Computed values

SnFeGe in Ima2, spins alternating (100) planes by GGA-PBEsol → max. atomic spin moment m$_{s}$ 0.005 μ_B
AgAl in P3m1 by EAM (force field) (remark: doubtful: it relaxed to a cell whose proportions differ from the given one's by over 8%) → volume per atom 16.9 Å³ per atom [experiment: AgAl (R-3m): volume 17.18 Å³/atom (diffraction)]
HgV$_{2}$P$_{4}$O$_{14}$ in P-1, -1% biaxial strain in the (010) plane by GGA-PBE (remark: doubtful) → volume per atom 12.8 Å³ per atom [experiment: unstrained HgV2P4O14 (P-1): volume 12.29 Å³/atom (diffraction)]
InAl$_{3}$N$_{4}$ in P3m1, at 4 GPa by GGA-PBEsol → effective mass of electrons 0.27 m_e
Al$_{2}$PAs in R3m by PET-OMAD-S (machine-learned potential) → volume per atom 21.6 Å³ per atom
Mn3Cu3O8 in R-3m by r2SCAN meta-GGA → max. atomic spin moment m$_{s}$ 3.310 μ_B
In$_{4}$GaAlN$_{6}$ in Cm by GGA-PBEsol → reciprocal of the direction-averaged inverse hole effective mass 0.251 m_e
In$_{3}$AlN$_{4}$ in Pmm2 by GGA-PBEsol → volumetric mass density 6.303 g/cm³, average nearest-neighbor distance ⟨d$_{NN}$⟩ 2.024 Å, a 3.400 Å, unit-cell parameter b 6.863 Å, c 4.826 Å, average N-site bond length (4 nearest neighbors) 2.096 Å
CoNiCu in P3m1 by r2SCAN meta-GGA → electronic density of states near the Fermi level (within about 0.2 eV) 0.919 states/eV per atom, Fermi-surface average of v$_{F}$ 3.441 10⁵ m/s, degree of spin polarisation around E$_{F}$ -69.40 %, max. atomic spin moment m$_{s}$ 1.913 μ_B
GeNiSi in F-43m by MACE-MPA-0 (machine-learned potential) (remark: without LO-TO splitting) → maximum zone-center phonon frequency (no LO-TO splitting) 252 1/cm
Si$_{6}$Ge$_{5}$Sn in P3m1 by r2SCAN meta-GGA → formation enthalpy 0.06 eV atom⁻¹
WMoSe$_{3}$Te in P3m1, -1.5% uniaxial strain along [1-100] by PET-OMat-S+D3(BJ) (machine-learned potential) (remark: without LO-TO splitting) → maximum zone-center phonon frequency (no LO-TO splitting) 343 1/cm
MnCoNi$_{6}$ in P4/mmm, +1.5% uniaxial strain along [001] by GGA-PBE → a 3.526 Å, c 7.219 Å, volumetric mass density 8.621 g/cm³, average nearest-neighbor distance ⟨d$_{NN}$⟩ 2.493 Å, minimum first-shell coordination distance d$_{min}$ of Ni 2.492 Å, distance from nickel to the furthest atom in its first coordination sphere 2.554 Å
CdSnSi2O6 in C2/c, +2.4% biaxial strain in the (001) plane by r2SCAN meta-GGA → total energy per atom referenced to zero strain 7.171 meV per atom, average in-plane normal stress (+ tensile, − compressive) 3.776 GPa
CaMg$_{2}$Sb$_{2}$ in P-3m1 by DFT-LDA → calculated VBM–CBM gap 0.78 eV
cubic ordered Ba0.5Sr0.5HfO3 in Fm-3m by GGA-PBE → calculated VBM–CBM gap 3.70 eV
CdZnO$_{2}$ in P-4m2, -2.4% biaxial strain in the (001) plane by HSE06 hybrid DFT → calculated VBM–CBM gap 1.41 eV
Ni2PClBr2, sheet, +3% uniaxial strain in its plane, at right angles to a shortest lattice vector, other dimensions held by MACE-MPA-0 (machine-learned potential) → total energy per atom referenced to zero strain 1.999 meV per atom, 2D uniaxial stress σ (positive in tension) 0.752 N/m
Sn$_{3}$As$_{4}$ in Fd-3m by PBE+D3(BJ) (remark: doubtful) → electronic density of states near the Fermi level (within about 0.4 eV) 0.516 states/eV per atom
NbV$_{3}$O$_{8}$ in P2/m by MACE-MPA-0 (machine-learned potential) → bulk modulus B$_{0}$ 163 GPa
SnC in P63mc, started as P63mc (form 1) by r2SCAN meta-GGA → volume per atom 16.1 Å³ per atom
SnSi$_{4}$C$_{5}$ in P3m1, -3.6% biaxial strain in the (0001) plane by GFN1-xTB (tight binding) → volume per atom 11.0 Å³ per atom
Ag$_{2}$I$_{3}$ in R-3c by GFN1-xTB (tight binding) → volume per atom 32.3 Å³ per atom
Cd$_{3}$SeTe$_{2}$ in C222, -1.5% biaxial strain in the (100) plane by r2SCAN meta-GGA → total energy per atom referenced to zero strain 3.397 meV per atom, average in-plane normal stress (+ tensile, − compressive) -1.126 GPa
LuNi$_{2}$B$_{2}$C in I4/mmm, -0.75% uniaxial strain along [110] by GGA-PBEsol → average strain perpendicular to the loading direction 0.177 %
berlinite-type GaPO$_{4}$, +2.4% biaxial strain in the (0001) plane by DFT-LDA → calculated VBM–CBM gap 4.09 eV [experiment: unstrained GaPO4 (P3121): band gap 7.1 eV]
YAl$_{3}$O$_{6}$ in R3, +0.8% uniaxial strain along [0001] by HSE06@PBE → calculated VBM–CBM gap 6.99 eV
Mn$_{3}$PtNi$_{2}$Sb$_{3}$ in P3m1 by PET-OMat-S (machine-learned potential) → volume per atom 18.3 Å³ per atom
W$_{4}$SeTe$_{7}$ in Pm, +1.5% biaxial strain in the (001) plane by PBE+D3(BJ) → volume per atom 24.4 Å³ per atom
K2Na3Ag3Se4 in Cm by HSE06@PBE → calculated E$_{g}$ (direct) 1.798 eV
MoWSe6 in P4mm by PET-OMAD-S (machine-learned potential) (remark: doubtful: it relaxed to a cell whose proportions differ from the given one's by over 8%) → volume per atom 32.1 Å³ per atom
Li$_{3}$MoF$_{6}$ in Fm-3m, at 15 GPa by HSE06@PBE → calculated VBM–CBM gap 2.77 eV